Compound & Symmetry & System & Theory & Remark & Result & measured \\
\hline
WZ indium arsenide & - & substitutional aluminum impurity at the indium site, 1 in 18 & HSE06 & - & computed widest gap in the density of states around E_F 0.531 eV; computed occupied-unoccupied gap 0.531 eV & InAs (wurtzite, P63mc): band gap = 0.48 eV (nanostructure, 10 K, polarized photocurrent spectroscopy) \\
Be12Cd4Zn8Te23Br & P3m1, trigonal & - & r2SCAN & doubtful: the moment doesn't fit the electron count, so bands are partly filled on this k-mesh & max. atomic spin moment m_s 0.042 μ_B & - \\
SrIrRhO6 & P312, trigonal & neutral oxygen vacancy, 27-atom cell, from the pure elements & PBEsol & doubtful & defect formation energy 2.48 eV & - \\
TaNi6Cu5 & P2/m, monoclinic & neutral copper vacancy (next to 3 Cu, 8 Ni and 1 Ta), 24-atom cell & r2SCAN & - & average outward relaxation of the first-neighbor shell around the defect -0.026 Å; maximum atomic displacement in the host lattice 0.111 Å & - \\
Rb2Sn2O3 & R-3m, rhombohedral & - & B3LYP & - & computed widest gap in the density of states around E_F 2.314 eV; computed occupied-unoccupied gap 2.314 eV & - \\
Zr2PtSi2 & P4/mbm & (100) surface, 6.3 Å film & HSE06 & - & computed smallest direct gap 0.543 eV & - \\
CuAuSn & F-43m & (110) surface, 10.7 Å film & HSEsol & - & vacuum work function 4.65 eV & - \\
Sc3InS & R-3m & Ge substituting for In, 1 in 7 & PET-OMAD-S (machine-learned potential) & - & energy of substitution -0.35 eV & - \\
Mg8Zn2S8TeSe & Cm, monoclinic & - & HLE17 & - & computed band-gap energy 2.64 eV & - \\
MnFeB8 & P2/m, monoclinic & - & r2SCAN & - & E_f -0.17 eV per atom & - \\
HfZrNb2S8 & C2/m, monoclinic & neutral zirconium antisite on the niobium site, 24-atom cell, from the pure elements & HSE06+D3(BJ) & doubtful: it includes the strain energy of another functional's geometry & defect formation energy -2.13 eV & - \\
barium tungstate (BaWO4) & C2/c, monoclinic & - & sX-LDA & - & computed widest gap in the density of states around E_F 5.895 eV; computed occupied-unoccupied gap 5.895 eV & - \\
Ag2HgGeS2Se2(110) slab & Fmm2, orthorhombic & 5.8 Å film & optPBE-vdW & - & electron affinity (EA) 4.77 eV & - \\
CsBeCuS2 & Cmme, orthorhombic & substitutional gallium impurity at the beryllium site, 1 in 8 & HSE06 & - & computed widest gap in the density of states around E_F 2.649 eV; computed occupied-unoccupied gap 0.000 eV & - \\
MoIrO6 & P4/mnc, tetragonal & substitutional platinum impurity at the iridium site, 1 in 4 & MS-PBEl & doubtful: it includes the strain energy of another functional's geometry & energy of substitution 1.73 eV & - \\
Mg2CdZn3S6 & Cm & neutral S vacancy (next to 1 Cd, 1 Mg and 2 Zn), 48-atom cell & r2SCAN0 & - & computed widest gap in the density of states around E_F 4.070 eV; computed occupied-unoccupied gap 4.070 eV & - \\
ThAu2In & - & (110) slab, about 12 Å thick, with Pd for the outermost Au & BEEF-vdW & - & DOS within ~0.2 eV of E_F 0.572 states/eV per atom & - \\
LiAg2VS3Se & Cm, monoclinic & - & LDA & - & atomic volume 24.1 Å3/atom & - \\
Y3AlN & Pm-3m & Zn substituting for Al, 1 in 7 & r2SCAN & - & energy of substitution 0.49 eV & - \\
TaMo3Ge4Si4 & Pm, monoclinic & substitutional gallium impurity at the silicon site (next to 3 Ge, 3 Mo, 2 Si and 2 Ta), 1 in 8 & HISS & - & DOS within ~0.4 eV of E_F 0.187 states/eV per atom & - \\
Fe4Si3Ge5 & C2 & - & optPBE-vdW & - & atomic volume 16.4 Å3/atom & - \\
PtN2 & Pa-3 & Au substituting for Pt, 1 in 8 & PET-OMat-S (machine-learned potential) & - & energy of substitution 2.32 eV & - \\
Pd7In & Fm-3m & Zn substituting for In, 1 in 4 & HSE06 & - & energy of substitution 0.74 eV & - \\
Ti5NbC3 & C2/m, monoclinic & - & HSE06 & - & DOS within ~0.4 eV of E_F 0.398 states/eV per atom & - \\
Pd2NiZn & P4/mmm, tetragonal & substitutional cadmium impurity at the zinc site, 1 in 8 & r2SCAN & - & spin polarization near the Fermi level -63.82 %; net spin magnetisation per cell 6.755 μ_B; max. atomic spin moment m_s 0.812 μ_B & - \\
Co2PtCu4Al3 & P3m1 & neutral Co vacancy (11-fold site), 30-atom cell & PBEsol+DMFT & - & max. long-lived d moment (PM state) 0.866 μ_B; largest instantaneous d-electron local moment 1.595 μ_B & - \\
BaRh2B2 & I4/mmm, tetragonal & neutral barium vacancy, 25-atom cell & r2SCAN & - & average outward relaxation of the first-neighbor shell around the defect -0.018 Å; maximum atomic displacement in the host lattice 0.289 Å & - \\
Ba3SnCl2 & - & (010) slab, about 10 Å thick (on the ordered crystal's own axes), with Ca for the outermost Ba & r2SCAN & - & IP 3.07 eV & - \\
LiNbO3-type magnesium titanate(11-20) slab & R3c, rhombohedral & 7.6 Å film & rigid-ion Morse (force field) & - & E_surf 1.82 J/m2 & - \\
Ca2PtAu & P4/mmm & (110) surface, 12.4 Å film & HSE03 & - & computed band-gap energy 0.00 eV & - \\
TiTaMo4 & Cmmm & neutral Mo vacancy (site 2 of 2), 36-atom cell, from the pure elements & SOGGA & doubtful: it includes the strain energy of another functional's geometry & defect formation energy 4.18 eV & - \\
Be2ZnSe3 & Cc & - & PET-OMAD-S (machine-learned potential) & - & E_f -0.76 eV per atom & - \\